Simulation summary

compound & symmetry & case & theory & remark & result & observed \\
\hline
tungsten molybdenum selenide (WMoSe$_{4}$) & C2/m, monoclinic & - & DFT (LDA) & - & theoretical energy gap 0.77 eV & Mo0.5W0.5Se2 (monolayer, P63/mmc): optical gap = 1.63 eV (monolayer, 12 K, photoluminescence) \\
ZnCd$_{3}$TeSe$_{3}$ & R3m, rhombohedral & - & WC & - & theoretical energy gap 0.56 eV & - \\
Pb3SSeTe & P3m1 & (11-20) surface, 4.3 Å film & HSE06@PBE & - & IP 5.07 eV & - \\
intermetallic Pt$_{3}$Pd$_{2}$ & R$\bar{3}$m, rhombohedral & (10$\bar{1}$1) surface, film 4.8 angstroms in thickness & DFT-PBE & doubtful: it includes the strain energy of another functional's geometry & surface energy per unit area 1.73 J m⁻² & - \\
SnSi2Ge3 & Pmn21 & (100) surface, 8.1 Å film, hydrogen-capped & DFT-PBEsol & - & electron affinity (EA) 3.50 eV & - \\
Zn$_{2}$SSe & P3m1, trigonal & substitutional As on the Se site, 16.7% As doping, +3% biaxial strain in the (0001) plane & B3LYP & doubtful & total spin magnetic moment of the cell 0.000 μ_B; maximum local spin moment 0.000 μ_B & - \\
intermetallic RhNiAl$_{2}$ & P4/mmm, tetragonal & (110) surface, film 8.3 angstroms in thickness & r2SCAN+rVV10 & - & vacuum work function 4.90 eV & - \\
WSSe & - & neutral S vacancy (site 2 of 3) in a sheet, 27 atoms/cell & PW91 & doubtful & electron affinity (EA) 4.38 eV & - \\
chalcopyrite AGS & I$\bar{4}$2d, tetragonal & (110) surface, film 8.2 angstroms in thickness & DFT-PBE & - & electron affinity (EA) 4.30 eV & - \\
monoclinic tungsten diphosphide & - & (110) surface, film 5.8 angstroms in thickness & CHGNet 0.3.0 (machine-learned potential) & - & surface energy per unit area 0.43 J m⁻² & - \\
sodium tin nitride (NaSnN) & P6$_{3}$mc, hexagonal & substitutional Sb on the Sn site, with 25% antimony & RPBE & doubtful & total spin magnetic moment of the cell 0.110 μ_B; maximum local spin moment 0.021 μ_B & - \\
zincblende indium(III) phosphide & F$\bar{4}$3m, cubic & - & DFT-PBE & - & V/N 26.6 Å³ per atom & volume = 25.03 Å³/atom (diffraction) \\
scandium gallium aluminum nitride (Sc$_{4}$GaAl$_{3}$N$_{8}$) & Pm, monoclinic & neutral N vacancy (next to 2 Ga and 4 Sc), 32 atoms/cell & DFT-PBEsol & doubtful & total spin magnetic moment of the cell 0.279 μ_B; maximum local spin moment 0.037 μ_B & - \\
LiSbSeS & Cc, monoclinic & - & PET-OMat-S (machine-learned potential) & - & Hill shear modulus 13.68 GPa; modulus of elasticity (Hill average) 32.81 GPa; highest Γ-point phonon frequency of the simulation cell 278.4 1/cm; ν (Hill average) 0.199; polycrystalline longitudinal sound velocity 2.933 km s⁻¹; S-wave velocity of the polycrystalline material 1.798 km s⁻¹ & - \\
HfTa2ZrSi4 & Pmm2 & Nb substituting for Ta (site 1 of 2), under +2% of biaxial strain in the (001) plane ({10-10} on the underlying hexagonal axes), 25% Nb & rev-vdW-DF2 & - & near-Fermi-level density of states (DOS, window half-width ≈ 0.4 eV) 0.492 states/eV per atom & - \\
lanthanum dicarbide & - & (001) thin film, thickness ~13 Å, B replacing the outermost C atoms & DFT-PBE & - & avg. NN distance r$_{NN}$ 1.765 angstrom; thickness excluding van der Waals radii 11.35 angstrom; distance from a substituted site to the nearest host atom in the film 1.403 angstrom & - \\
NaCl-type gadolinium antimonide & - & - & DFT-PBEsol & - & theoretical energy gap 0.00 eV & - \\
Bi2O2S & I4/mmm & Cl substituting for O, 1 in 10 & DFT-PBEsol & doubtful & energy of substitution 3.13 eV & - \\
Sn$_{3}$SeTe$_{2}$ & P$\bar{3}$m1, trigonal & (11$\bar{2}$0) surface, film 4.5 angstroms in thickness & DFT-r2SCAN & doubtful: it includes the strain energy of another functional's geometry & surface energy per unit area 0.17 J m⁻² & - \\
alpha-cesium perrhenate & - & (001) surface, film 11.0 angstroms in thickness & DFT (LDA) & - & electron affinity (EA) 3.54 eV & - \\
tungsten vanadium oxide (WVO$_{4}$) & Cmmm, orthorhombic & (100) surface, film 6.6 angstroms in thickness & MACE-MPA-0 (machine-learned potential) & - & surface energy per unit area 1.20 J m⁻² & - \\
AlBSb$_{2}$ & R3m, rhombohedral & (11$\bar{2}$0) surface, film 8.0 angstroms in thickness & DFT-r2SCAN & - & electron affinity (EA) 4.36 eV & - \\
LaScSi & I4/mmm & (100) surface, 8.7 Å film & SevenNet-0 (machine-learned potential) & - & surface energy per unit area 0.97 J m⁻² & - \\
RuIr & P-6m2 & - & DFT-PBE & - & near-Fermi-level density of states (DOS, window half-width ≈ 0.2 eV) 0.922 states/eV per atom; average Fermi velocity 5.363 10⁵ m/s & - \\
tantalum niobium carbide (Ta$_{3}$NbC$_{4}$) & Pm$\bar{3}$m, cubic & - & DFT-PBEsol & - & compression modulus 340 GPa & - \\
Ge$_{2}$Sn$_{3}$SiN$_{8}$ & Pm, monoclinic & substitutional In on the Sn site (site 2 of 3), 1 in every 6 substituted & DFT-PBEsol & - & cell length a 8.386 angstrom; length of lattice vector b 3.202 angstrom; unit cell dimension c 8.347 angstrom; average distance from the impurity site to the 4 nearest atoms 2.086 angstrom; per-atom volume change ΔV/V$_{0}$ 1.026 % & - \\
1T-tantalum diselenide & - & substitutional In on the Ta site, -3% biaxial strain in the (0001) plane, 1/9 doping & DFT-r2SCAN & - & near-Fermi-level density of states (DOS, window half-width ≈ 0.4 eV) 0.478 states/eV per atom & - \\
PtSeTe & P3m1, trigonal & (11$\bar{2}$0) surface, film 3.9 angstroms in thickness & DFT-PBE & - & electron affinity (EA) 3.97 eV & - \\
Ni2GeSi & Pmc21 & (010) surface, 16.9 Å film & DFT-PBEsol & - & near-Fermi-level density of states (DOS, window half-width ≈ 0.2 eV) 0.423 states/eV per atom & - \\
hafnium zirconium sulfide (HfZr$_{2}$S$_{6}$) & P$\bar{3}$m1, trigonal & (11$\bar{2}$0) surface, film 9.3 angstroms in thickness & DFT (LDA) & - & surface energy per unit area 0.32 J m⁻² & - \\
tin germanide (SnGe) & Imm2, orthorhombic & (010) surface, H-capped slab of thickness 19.7 Å & DFT-PBEsol & - & near-Fermi-level density of states (DOS, window half-width ≈ 0.2 eV) 0.017 states/eV per atom & - \\
α-germanium monoselenide & - & two-dimensional (2D) nanosheet, 2 ML & rev-vdW-DF2 & - & IP 4.74 eV & GeSe (orthorhombic layered, Pnma): ionisation energy = 5.48 eV (XPS) \\